First-principles data

- IrSn2 (Fm-3m), at 4 GPa: PBE density of states N(E) averaged over approximately EF ± 0.2 eV 0.401 states/eV per atom, average band velocity magnitude at EF 7.993 10⁵ m/s
- Cu2GaAl2 (P3m1, no. 156): PBEsol cell volume per atom 14.5 Å3/atom
- CoSe2 (Pa-3), on the lattice of CoTe2: PBE calculated electronic band gap 0.00 eV [experimental value: unstrained CoSe2 (Pa-3): band gap 0 eV (a metal, no gap)]
- TaMoSe3Te, atomically thin sheet: rSCAN (remark: doubtful) WF 5.60 eV
- Ti3MoS8 (P-6m2, no. 187), under uniaxial strain of +2.4% in the [11-20] direction: PBE+D3(BJ) c-axis length 23.41 angstrom, ρ_calc 3.768 g/cm^3, average nearest-neighbor distance 2.412 angstrom, d_min(S–first shell) 2.407 angstrom, first-shell S bond distance (max.) 2.437 angstrom, strain averaged over the two transverse directions -0.567 %
- BaSnO2Te (P4/mmm, no. 123): MACE-MPA-0 (machine-learned potential) lowest optical phonon frequency at Γ (imaginary shown as negative) -111.6 cm^-1
- FeYAsS (P4/nmm, no. 129), ferromagnetic order: SCAN magnetic moment per atom 0.59 μB/atom
- bcc Mo: spline MEAM (force field) total energy with respect to the face-centered cubic phase -391.5 meV atom⁻¹
- PbZrTe3 (R3m): rev-vdW-DF2 density of states N(E) averaged over approximately EF ± 0.2 eV 0.327 states/eV per atom
- In5PAs4 (I-4m2, no. 119), under uniaxial strain of +3% in the [110] direction: LDA cell volume per atom 27.3 Å3/atom
- 3C-SiC: vdW-DF-cx calculated direct band gap 4.493 eV [experimental value: smallest direct gap 6.0 eV (3C, 298 K)]
- CuNbO3 (R-3c): HSE03 calculated direct band gap 1.129 eV [experimental value: CuNbO3 (C2/m): smallest direct gap 2.09 eV (powder, diffuse reflectance)]
- rhombohedral perovskite LaAlO3: PBEsol (remark: without LO-TO splitting) highest optical phonon frequency at Γ 755 cm^-1
- TaWN2 (P-6m2, no. 187): PBEsol density of states N(E) averaged over approximately EF ± 0.2 eV 0.398 states/eV per atom, average band velocity magnitude at EF 5.828 10⁵ m/s
- FeCo2Ni4Cu (Pmm2, no. 25): EAM (force field) cell volume per atom 11.2 Å3/atom
- Zn3SSe2 (P3m1, no. 156), +1% strain along [1-100], no Poisson relaxation: GLLB-SC conduction-band effective mass 0.15 m_e
- Fe2CoAl (P4/mmm, no. 123): PBEsol formation enthalpy -0.13 eV/atom
- Y2SeTe2 (P-6m2, no. 187): PBE calculated electronic band gap 0.62 eV
- wurtzite BeSe (P63mc, no. 186): SevenNet-0 (machine-learned potential) cell volume per atom 17.5 Å3/atom
- CdZn4S5 (R3m, no. 160): PBEsol conduction-band effective mass 0.16 m_e
- PdCo3 (R-3m): MACE-MPA-0 (machine-learned potential) elastic stiffness constant C44 85.01 GPa, ν (Hill average) 0.283, isotropic aggregate VP 5.727 km/s, aggregate shear-wave velocity VS 3.148 km/s, Debye temperature ΘD from the average sound velocity 453.6 K
- BaSrZr2O6 (Pmm2, no. 25): RPBE conduction-band effective mass 0.62 m_e
- HfZrS4 (P-4m2, no. 115): PBEsol (remark: doubtful) orientationally averaged electronic relative permittivity εr,∞ 14.21, direction-averaged n(0) 3.769
- Ti2Ru4IrAl3 (P4mm, no. 99): SevenNet-0 (machine-learned potential) Voigt–Reuss–Hill shear modulus 64.44 GPa, Young's modulus (Voigt–Reuss–Hill average) 175.2 GPa, elastic stiffness constant C11 287.8 GPa, elastic stiffness constant C12 167.6 GPa, elastic stiffness constant C13 167.9 GPa, elastic stiffness constant C33 289.2 GPa